Calculated properties

With PBEsol+U, we obtain for a freestanding sheet of CdCl4Mn an electron affinity of 3.8 eV. With DFT (PBEsol), we obtain for CdMgSeTe in P4/mmm (on the lattice of HgMgSeTe) a computed energy band gap of 0.0 eV. Calculations on PbTiO3 in R32 with DFT (PBE) (remark: doubtful) yield a mean electronic dielectric constant ε∞ of 8.161 and a n∞ (orientational average) of 2.857. Experimentally, PbTiO3 (P4mm) has an electronic permittivity of 7 (300 K) and a refractive index of 2.6977 (at 589 nm). Calculations on rhombohedral SbScSe2Te in R3m, no. 160 with PET-OMat-S+D3(BJ) (machine-learned potential) yield an elastic constant C44 of 25.02 GPa and a Poisson's ratio νH in the Hill approximation of 0.265. Calculations on monoclinic AlGaIn4P6 in Pm, no. 6 with PET-MAD-S 1.6 (machine-learned potential) yield a V/N of 24 Å³/atom. Calculations on Sr3Hf2TiO9 in P4/mmm with MACE-MPA-0 (machine-learned potential) yield a formation energy of -3.4 eV per atom. With hybrid DFT (HSE06), we obtain for a sheet of Ti4N4Cl3Br (remark: doubtful) an E_vac − E_VBM of 7.1 eV. With PET-OMat-S (machine-learned potential), we obtain for trigonal C4Si3Ta in P3m1, no. 156 a V/N of 11 Å³/atom. With DFT (PBEsol), we obtain for tetragonal silver bismuth sulfide (AgBiS2) in I41/amd, no. 141 a V/N of 21 Å³/atom. When AgBiS2 (P-3m1) is measured, the volume is 22.79 Å³/atom (diffraction). Calculations on FeB in Pnma with DFT (PBE) yield a net spin moment of 0.6 μB/atom. Experiment gives it a saturation moment per atom of 0.549 μB (powder, magnetometry). Calculations on FeCoNi2 in I-4m2 with MACE-MPA-0 (machine-learned potential) yield an elastic constant C44 of 140.7 GPa, a Poisson's ratio νH in the Hill approximation of 0.290, a longitudinal sound velocity vl (polycrystalline) of 6.083 km/s, a shear sound speed (polycrystalline) of 3.307 km/s and a Debye temperature derived from elastic moduli of 490.6 K. With AM05, we obtain for high tridymite (silica) ((0001) in-plane biaxial strain of -2.4%) a directional harmonic mean hole mass ⟨1/mh*⟩⁻¹ of 1.351 m_e. Calculations on monoclinic Al2As4BGa in Cm, no. 8 with DFT-LDA (remark: doubtful: it includes the strain energy of another functional's geometry) yield a formation energy of -0.2 eV per atom. With PBE+D3(BJ), we obtain for rhombohedral ordered BiSbSe1.5Te1.5 in R3m, no. 160 (-2% uniaxial strain parallel to [1-100]) (remark: doubtful: the gap is so narrow that the bands may be inverted) a directional harmonic mean hole mass ⟨1/mh*⟩⁻¹ of 0.170 m_e. With RPBE+D3, we obtain for monoclinic Hg2Te3Zn in C2, no. 5 a formation energy of -0.2 eV per atom. Calculations on cubic germanium monosulfide (GeS) in F-43m, no. 216 with MACE-MPA-0 (machine-learned potential) (remark: doubtful: it includes the strain energy of another functional's geometry) yield an energy relative to the rock-salt phase of 254.7 meV atom⁻¹.